Calculated properties

With DFT (PBEsol), we obtain for Si7C (space group C2/m) (+2.25% biaxial strain in the (001) plane) a computed band gap of 0.00 eV.
Calculations on Li2TaNbO6 (space group No. 5) (+2% uniaxial strain along [010]) with DFT (LDA) yield a computed band gap of 3.72 eV.
Experiment gives Ca3GeN (Pm-3m) a volume of 21.53 Å³/atom (diffraction). With SevenNet-0 (machine-learned potential), we obtain for antiperovskite Ca3GeN a volume per atom of 22.6 A^3/atom.
With DFT (PBE), we obtain for CsCl-type ruthenium monosilicide (space group No. 221) a volume per atom of 12.7 A^3/atom.
Measurements on Nb2O5 (C2/c) find a volume of 11.91 Å³/atom (diffraction). With PET-OMAD-S (machine-learned potential), we obtain for niobia (space group No. 65) a volume per atom of 13.8 A^3/atom.
With rev-vdW-DF2, we obtain for ordered W0.5Mo0.5Te2 (space group No. 187) (+1.5% biaxial strain in the (0001) plane, other dimensions held) (remark: doubtful) a me* of 0.80 m_e.
With DFT (r2SCAN), we obtain for CePdSn (space group No. 216) (remark: doubtful: the gap is so narrow that the bands may be inverted) a me* of 6.75 m_e.
With PET-OMAD-S (machine-learned potential), we obtain for Sn7Si5 (space group P3m1) a volume per atom of 28.1 A^3/atom.
With DFT (r2SCAN), we obtain for VNbO4 (space group No. 65) (spins alternating (110) planes) a net magnetic moment μ of 0.00 μB/atom.
Calculations on a sheet of CdInAlSe4 with TPSS (remark: doubtful: it includes the strain energy of another functional's geometry) yield a formation energy from the elements of -0.64 eV atom⁻¹.
Experiment gives unstrained TiO2 (anatase, I41/amd) a smallest direct gap of 3.5 eV. With HSEsol, we obtain for titania (space group No. 152) (+0.8% uniaxial strain along [1-100]) a computed direct gap Eg,dir of 5.037 eV.
Measurements on ZrO2 (phase not stated) find a band gap of 5.8 eV (gate oxide). Calculations on rutile-type zirconium oxide (+2.4% biaxial strain in the (100) plane, other dimensions held) with HSE06@PBE yield a computed band gap of 5.32 eV.
With CHGNet 0.3.0 (machine-learned potential), we obtain for Mn2FeNi (space group No. 10) (-0.8% biaxial strain in the (001) plane) a volume per atom of 10.6 A^3/atom.
With PBE+U, we obtain for BaCr2O5 (space group C2/m) a lattice parameter a of 16.89 Å, a lattice parameter b of 3.875 Å, a lattice parameter c of 9.593 Å and a ∠(a, c) of the conventional cell of 102.3 °.
Calculations on NbWV2O8 (space group No. 47) with DFT (PBEsol) yield a mean density of states in a window of roughly ±0.4 eV centred on EF of 0.500 states/eV per atom, a spin polarisation of the electronic states near the Fermi level of 55.26 % and a largest local spin magnetic moment μ_spin of 1.712 μ_B.
Calculations on nickel monogermanide (space group No. 198) with MACE-MPA-0 (machine-learned potential) yield a formation energy from the elements of -0.19 eV atom⁻¹.